Within r²SCAN+rVV10, HfGeTe (space group P4/nmm) (no spin) is found to have a volume of 22.9 Å³/atom. In the lab, HfGeTe (P4/nmm) shows a volume of 21.22 Å³/atom (diffraction).
The (111) surface of ZrWTc2 (space group Fm-3m) was studied in DFT (r2SCAN), where its γ_surf equals 3.04 J/m2.
Within the study of a defect (r²SCAN, along one configuration coordinate), Ti incorporated on the Sn sublattice in Be₂Sn₂AsP₃ (space group C2) is found to have a FWHM of the defect emission band at 300 K of 0.16 eV.
In₂Zr₃Te₆ (space group C2/m) was studied in r²SCAN+rVV10, where its enthalpy of formation equals -0.81 eV per atom.
Within hybrid DFT (HSE06), Na₂AgSb (space group Cmcm) is found to have a theoretical smallest direct band-gap energy E_g,dir of 1.16 eV and a theoretical band gap with SOC of 1.02 eV.
In₅P₃Te₃ (space group Pmm2) was studied in hybrid DFT (HSE06), where its theoretical VBM–CBM gap equals 0.31 eV.
Within DFT (r2SCAN), La₂Cd₂Zn₁₅ (space group R3̄m) is found to have a volume of 17.0 Å³/atom.
Within r²SCAN+rVV10, Y₄MgGa₁₂ (space group Im3̄m) is found to have an enthalpy of formation of -0.55 eV per atom.
Na₃GdI₃Br₃ (space group R3) was studied in r²SCAN+rVV10, where its bulk modulus K equals 14 GPa.
Within DFT (r2SCAN), ilmenite-type zinc metatitanate is found to have a low-frequency dielectric constant of 24.3. As measured, ZnTiO3 (R-3) has a static permittivity of 21 (ilmenite, ceramic, microwave, about 10 GHz).
Within PBE0, Ca₂LaAgF₈ (space group I4/mmm) is found to have a theoretical VBM–CBM gap of 6.33 eV.
Within r²SCAN, from the Fermi surface, Ti3Rh2 (space group P4/mmm) is found to have a directionally averaged Drude plasma energy of 4.07 eV.
Within DFT (r2SCAN), the (01-12) surface of Sc5SbTe4 (space group R-3m) is found to have a r2SCAN molecular adsorption energy of NH₃ of -1.19 eV.
Ga₄AsP₃ (space group P4̄3m) was studied in DFT (r2SCAN), where its bulk modulus K equals 84 GPa.
Li₈TaNb₇O₂₄ (space group R3) was studied in DFT (r2SCAN), where its volume equals 11.1 Å³/atom.
Within r²SCAN+U, MgCoAs₂O₇ (space group P1) is found to have an enthalpy of formation of -1.78 eV per atom.
Zr₅CoSb₃ (space group P6₃/mcm) was studied in r²SCAN+rVV10, where its volume equals 20.5 Å³/atom.
Within DFT (r2SCAN), Li2ZrF6 (space group P-31m) is found to have an enthalpy of formation of -3.69 eV per atom.
Within DFT (r2SCAN), the (310) surface of Hf2In (space group I4/mcm) is found to have a vacuum work function of 3.70 eV.
CaNi₄B₄ (space group P4₂/n) was studied in DFT (r2SCAN), where its ρ_calc equals 5.65 g/cm³, its formation energy ΔE_cp relative to the most competing phases equals 51 meV atom⁻¹, its cohesive energy equals 5.40 eV per atom and its electronic density of states at the Fermi level N(E_F) equals 0.44 per eV per atom.
Within hybrid DFT (HSE06), CaZn(CO3)2 (space group R-3) is found to have a theoretical smallest direct band-gap energy E_g,dir of 7.14 eV.
Within RPA on RPBE's orbitals, for r²SCAN+rVV10's lowest face, Mg₅Hf₃ (space group P4/mmm) is found to have a γ_RPA of 0.85 J/m2.
YRh16Pt7 (space group Cm) was studied in DFT (r2SCAN), where its volume equals 14.6 Å³/atom.
Within DFT (r2SCAN), the (311) surface of spinel CdAl2O4 (space group Fd-3m) (remark: may be polar) is found to have a γ_surf of 1.47 J/m2.